According to GGA-PBEsol, monoclinic FeCo6Ga3 in P21/m (uniaxially strained by -1.5% along [100]) has an a of 6.815 Å, a cell length b of 4.016 Å, a c-axis lattice parameter of 8.514 Å, a ρ of 9.201 g/cc, an average distance from each atom to its closest neighbor of 2.406 Å and a d_min(Ga–first shell) of 2.380 Å.
At the r2SCAN+D3(BJ) level, trigonal TiPt2Se3Te3 in P31m shows an a of 6.545 Å, a c-axis lattice parameter of 6.011 Å, a ρ of 7.878 g/cc and an average distance from each atom to its closest neighbor of 2.564 Å.
At the HSE06 hybrid DFT level, scheelite LuNbO4 shows an a of 5.145 Å, a c-axis lattice parameter of 10.87 Å, a ρ of 7.662 g/cc, an average distance from each atom to its closest neighbor of 1.936 Å, a d_min(Nb–first shell) of 1.863 Å and a distance from niobium to the furthest atom in its first coordination sphere of 1.863 Å.
According to r2SCAN meta-GGA, CsCl-type CaO has an a of 2.903 Å, a ρ of 3.807 g/cc and an average distance from each atom to its closest neighbor of 2.514 Å. Experiment gives CaO (cubic, Fm-3m) a density of 3.4 g/cm³ (293 K).
At the r2SCAN meta-GGA level, tetragonal Mg2Mo4NiRh5 in I4/mmm (+1% equibiaxial strain in (001)) shows an a of 3.975 Å, a c-axis lattice parameter of 22.08 Å, a ρ of 9.571 g/cc, an average distance from each atom to its closest neighbor of 2.686 Å, a d_min(Ni–first shell) of 2.729 Å and a distance from nickel to the furthest atom in its first coordination sphere of 2.811 Å.
At the r2SCAN meta-GGA level, tetragonal BaMgIn3 in I-4m2 (2 GPa) shows an a of 4.759 Å, a c-axis lattice parameter of 12.44 Å, a ρ of 5.968 g/cc, an average distance from each atom to its closest neighbor of 3.030 Å, a d_min(In–first shell) of 2.829 Å and a distance from indium to the furthest atom in its first coordination sphere of 2.921 Å.
At the HSE06 hybrid DFT level, hexagonal perovskite BaNiO3 shows an a of 5.644 Å, a c-axis lattice parameter of 4.778 Å, a ρ of 6.149 g/cc, an average distance from each atom to its closest neighbor of 2.053 Å, a d_min(Ni–first shell) of 1.859 Å and a distance from nickel to the furthest atom in its first coordination sphere of 1.859 Å. Experimentally, BaNiO3 (P63/mmc) has a = 5.629, c = 4.811 Å (2H-BaNiO3 type).
At the HSE06 hybrid DFT level, trigonal RaMnSO6 in P312 (6 GPa) shows an a of 4.727 Å, a c-axis lattice parameter of 5.794 Å, a ρ of 6.058 g/cc, an average distance from each atom to its closest neighbor of 1.784 Å and an average S-site bond length (6 nearest neighbors) of 1.647 Å.
According to HSE06+D3, AlSeCl in Pmmn has an a of 3.470 Å, a cell length b of 5.142 Å, a c-axis lattice parameter of 7.406 Å, a ρ of 3.554 g/cc, an average distance from each atom to its closest neighbor of 2.398 Å and a d_min(Cl–first shell) of 2.358 Å. In experiments on AlSeCl (monoclinic, P21/m), the density is 2.43 g/cm³.
At the r2SCAN+D3(BJ) level, triclinic C18H14O2S2 in P-1 shows an a of 3.806 Å, a cell length b of 9.814 Å, a c-axis lattice parameter of 10.67 Å, a ρ of 1.478 g/cc and an average distance from each atom to its closest neighbor of 1.166 Å.
At the r2SCAN meta-GGA level, orthorhombic YSc3Pd8Cu4 in Immm (uniaxially strained by +0.75% along [001]) shows an a of 5.803 Å, a cell length b of 7.394 Å, a c-axis lattice parameter of 11.71 Å, a ρ of 8.789 g/cc, an average distance from each atom to its closest neighbor of 2.731 Å and a d_min(Cu–first shell) of 2.707 Å.
At the HSE06 hybrid DFT level, TiSn3O8 in Immm (-2% biaxial strain in the (001) plane) shows an a of 6.151 Å, a cell length b of 6.527 Å, a c-axis lattice parameter of 6.728 Å, a ρ of 6.541 g/cc, an average distance from each atom to its closest neighbor of 1.968 Å and a d_min(Ti–first shell) of 1.949 Å.
At the r2SCAN meta-GGA level, trigonal AlGa3AsSb3 in P3m1 shows an a of 4.255 Å, a c-axis lattice parameter of 14.04 Å, a ρ of 5.101 g/cc, an average distance from each atom to its closest neighbor of 2.583 Å, a d_min(Sb–first shell) of 2.626 Å and a distance from antimony to the furthest atom in its first coordination sphere of 2.678 Å.
According to r2SCAN meta-GGA, Pb2SnSiP4 in I-4 has an a of 6.820 Å, a c-axis lattice parameter of 8.610 Å, a ρ of 5.683 g/cc and an average distance from each atom to its closest neighbor of 2.453 Å.
At the r2SCAN meta-GGA level, orthorhombic Cd2Mg3S3Se2 in Imm2 shows an a of 4.143 Å, a cell length b of 4.158 Å, a c-axis lattice parameter of 29.05 Å, a ρ of 3.662 g/cc, an average distance from each atom to its closest neighbor of 2.499 Å and a d_min(Cd–first shell) of 2.557 Å.
At the r2SCAN meta-GGA level, cubic Y3Tl in Pm-3m (-0.75% equibiaxial strain in (111)) shows an a of 4.842 Å, a ρ of 6.893 g/cc, an average distance from each atom to its closest neighbor of 3.409 Å, a d_min(Y–first shell) of 3.409 Å, a distance from yttrium to the furthest atom in its first coordination sphere of 3.438 Å and an εzz (z normal to the (111) plane) of 0.525 %.
According to r2SCAN meta-GGA, monoclinic Cu2HgSiSeTe3 in Cm has an a of 8.560 Å, a cell length b of 8.586 Å, a c-axis lattice parameter of 7.163 Å, a ρ of 6.376 g/cc, an average distance from each atom to its closest neighbor of 2.494 Å and an angle β between the conventional lattice vectors a and c of 126.0 °.
At the HSE06+D3 level, monoclinic C5FeO5 in C2/c (-2.4% equibiaxial strain in (100)) shows an a of 11.86 Å, a cell length b of 6.583 Å, a c-axis lattice parameter of 9.083 Å, a ρ of 1.925 g/cc, an average distance from each atom to its closest neighbor of 1.202 Å and a d_min(C–first shell) of 1.141 Å. In experiments on C5FeO5 (C2/c), a = 11.71, b = 6.8, c = 9.28 Å (X-ray diffraction, on the paper's own axes).
At the GGA-PBEsol level, Zn6SSe2Te3 in Pm (-1.5% biaxial strain in the (001) plane) shows an a of 6.999 Å, a cell length b of 4.053 Å, a c-axis lattice parameter of 10.14 Å, a ρ of 5.571 g/cc, an average distance from each atom to its closest neighbor of 2.436 Å and a d_min(Te–first shell) of 2.567 Å.
At the HSE06+D3 level, monoclinic C20H18 in C2 (+1.2% equibiaxial strain in (001)) shows an a of 12.10 Å, a cell length b of 4.622 Å, a c-axis lattice parameter of 13.18 Å, a ρ of 1.252 g/cc, an average distance from each atom to its closest neighbor of 1.116 Å and a d_min(C–first shell) of 1.083 Å. Measurements on C20H18 (C2) find a = 12.057, b = 4.742, c = 13.08 Å (single crystal, 130 K, single-crystal X-ray diffraction, on the paper's own axes).
At the r2SCAN meta-GGA level, orthorhombic RuNi4 in Immm shows an a of 2.523 Å, a cell length b of 3.542 Å, a c-axis lattice parameter of 12.43 Å, a ρ of 10.04 g/cc and an average distance from each atom to its closest neighbor of 2.456 Å.
According to HSE06 hybrid DFT, tetragonal LiBSe2 in I-42d (uniaxially strained by -1.5% along [001]) has an a of 5.680 Å, a c-axis lattice parameter of 8.673 Å, a ρ of 4.170 g/cc, an average distance from each atom to its closest neighbor of 2.184 Å, a d_min(Li–first shell) of 2.539 Å and a distance from lithium to the furthest atom in its first coordination sphere of 2.539 Å.
According to GGA-PBEsol, tetragonal SrAl2ZrO6 in P4/mmm has an a of 3.685 Å, a c-axis lattice parameter of 7.396 Å, a ρ of 5.437 g/cc and an average distance from each atom to its closest neighbor of 1.982 Å.
According to HSE06+D3, Mo3S4Se2 in Cm has an a of 15.64 Å, a cell length b of 3.178 Å, a c-axis lattice parameter of 7.314 Å, a ρ of 5.739 g/cc, an average distance from each atom to its closest neighbor of 2.408 Å and an angle β between the conventional lattice vectors a and c of 114.0 °.
According to r2SCAN meta-GGA, bcc Sn (4.5 GPa) has an a of 3.683 Å, a ρ of 7.893 g/cc, an average distance from each atom to its closest neighbor of 3.189 Å, a d_min(Sn–first shell) of 3.189 Å, a distance from tin to the furthest atom in its first coordination sphere of 3.189 Å and a volumetric strain of -7.050 %. In the lab, Sn (white tin (tetragonal), I41/amd) at ambient pressure shows a density of 7.31 g/cm³.
At the GGA-PBEsol level, cubic MnAl in Pm-3m (noncollinear tetrahedral spin configuration) shows an a of 2.928 Å, a ρ of 5.421 g/cc and an average distance from each atom to its closest neighbor of 2.535 Å. In the lab, MnAl (CsCl type, Pm-3m) shows a = 2.98 Å. In the lab, MnAl (τ (L1_0), P4/mmm) shows a density of 5.2 g/cm³.
At the r2SCAN meta-GGA level, monoclinic CoPd2IrGe8 in C2 (3 GPa) shows an a of 5.842 Å, a cell length b of 11.30 Å, a c-axis lattice parameter of 5.779 Å, a ρ of 9.095 g/cc, an average distance from each atom to its closest neighbor of 2.496 Å and a d_min(Ir–first shell) of 2.558 Å.
According to r2SCAN meta-GGA, ZrGa2-type TiAl2 has an a of 3.914 Å, a cell length b of 12.08 Å, a c-axis lattice parameter of 3.990 Å, a ρ of 3.587 g/cc, an average distance from each atom to its closest neighbor of 2.720 Å and a d_min(Ti–first shell) of 2.720 Å. Experiment gives it a = 3.959, b = 12.094, c = 4.032 Å (diffraction, on the paper's own axes). Experiment gives TiAl2 (I41/amd) a density of 3.512 g/cm³ (X-ray density).
At the r2SCAN meta-GGA level, orthorhombic Cu2ZnSnS4 in Ama2 shows an a of 7.682 Å, a cell length b of 7.719 Å, a c-axis lattice parameter of 10.79 Å, a ρ of 4.564 g/cc and an average distance from each atom to its closest neighbor of 2.303 Å. Experimentally, Cu2ZnSnS4 (kesterite, I-4) has a density of 4.547 g/cm³ (powder, X-ray density, X-ray diffraction).
At the r2SCAN+rVV10 level, TaPt2Se3Te3 in P3m1 shows an a of 3.797 Å, a c-axis lattice parameter of 17.66 Å, a ρ of 8.967 g/cc and an average distance from each atom to its closest neighbor of 2.620 Å.
According to GGA-PBEsol, monoclinic MnFe3N4 in Pc has an a of 5.061 Å, a cell length b of 5.998 Å, a c-axis lattice parameter of 5.060 Å, a ρ of 6.307 g/cc, an average distance from each atom to its closest neighbor of 1.795 Å and an angle β between the conventional lattice vectors a and c of 107.3 °.
According to r2SCAN meta-GGA, Ti2TaCu6 in P6/mmm has an a of 7.323 Å, a c-axis lattice parameter of 2.561 Å, a ρ of 9.186 g/cc, an average distance from each atom to its closest neighbor of 2.467 Å, a d_min(Cu–first shell) of 2.420 Å and a distance from copper to the furthest atom in its first coordination sphere of 2.766 Å.